TiRh₃ (Pm3̄m, cubic) | MACE-MPA-0 (machine-learned potential) | mean atomic volume: 14 Å³/atom; vs experimental value: volume = 13.96 Å³/atom (diffraction)
ordered Al₀.₇₅In₀.₂₅P (Amm2, orthorhombic), Imm2-type ordering | DFT (PBE) | mean atomic volume: 22 Å³/atom
Fe₂PtPd (Pmmm, orthorhombic) | EAM (force field) | mean atomic volume: 13 Å³/atom
NiW₂ (Fm3̄m, cubic) | EAM (force field) | mean atomic volume: 17 Å³/atom
η-AuSn4 (Ccce), +1% biaxial strain in the (001) plane | DFT (PBEsol) | mean atomic volume: 25 Å³/atom; vs experimental value: unstrained AuSn4 (Aea2): volume = 24.84 Å³/atom (diffraction)
AgLi₂N (P4/mmm, tetragonal) | DFT (PBEsol) | mean atomic volume: 16 Å³/atom
Pb₂SnTiO₆ (R3m, rhombohedral) | DFT (PBEsol) | mean atomic volume: 13 Å³/atom
ordered NaBr₀.₂₅Cl₀.₇₅ (Pm3̄m, cubic), biaxial ε_∥ = +3%, (001) plane | PET-MAD-S 1.6 (machine-learned potential) | mean atomic volume: 24 Å³/atom